hybrid DFT (HSE06) run on zircon-type EuPO4 finished: Eg^HSE06 = 3.17 eV
hybrid DFT (HSE06) run on LiMnO2 [P21/c] finished: Eg^HSE06 = 3.04 eV
hybrid DFT (HSE06) run on OsLi3O4 [P2/c, No. 13] finished: Eg^HSE06 = 2.72 eV
hybrid DFT (HSE06) run on zircon-type CrLuO4 finished: Eg^HSE06 = 1.89 eV
hybrid DFT (HSE06) run on EuBrCl [Pnma, No. 62] finished: Eg^HSE06 = 3.25 eV
hybrid DFT (HSE06) run on Sn7Co14Zr13Te6 [R3, No. 146] finished: Eg^HSE06 = 1.05 eV
hybrid DFT (HSE06) run on MnYO3 [P2_1/m, No. 11] finished: Eg^HSE06 = 3.15 eV [experiment: MnYO3 (P63cm): optical gap = 1.35 eV (powder, absorption edge)]
hybrid DFT (HSE06) run on CrPdCl6 [C2, No. 5] finished: Eg^HSE06 = 1.60 eV
hybrid DFT (HSE06) run on Fe3Li5O8 [C2, No. 5] finished: Eg^HSE06 = 1.38 eV
hybrid DFT (HSE06) run on YEuBrF4 [P4/nmm, No. 129] finished: Eg^HSE06 = 3.66 eV
hybrid DFT (HSE06) run on Bi2CuO4 [C2/c] finished: Eg^HSE06 = 2.86 eV [experiment: Bi2CuO4 (JCPDS 84-1969 phase, P4/ncc): band gap = 1.72 eV (powder, UV-vis diffuse reflectance)]
hybrid DFT (HSE06) run on V5Mn2O8 [C2/m, No. 12] finished: Eg^HSE06 = 1.37 eV
hybrid DFT (HSE06) run on MgFe2O4 [R3m] finished: Eg^HSE06 = 2.58 eV
hybrid DFT (HSE06) run on Sr2Mn2SbAs3 [Imm2] finished: Eg^HSE06 = 0.45 eV
hybrid DFT (HSE06) run on CaCuO2 [P4/mmm] finished: Eg^HSE06 = 2.38 eV [experiment: band gap = 1.5 eV]
hybrid DFT (HSE06) run on AlFeMnO4 [Imma, No. 74] finished: Eg^HSE06 = 1.88 eV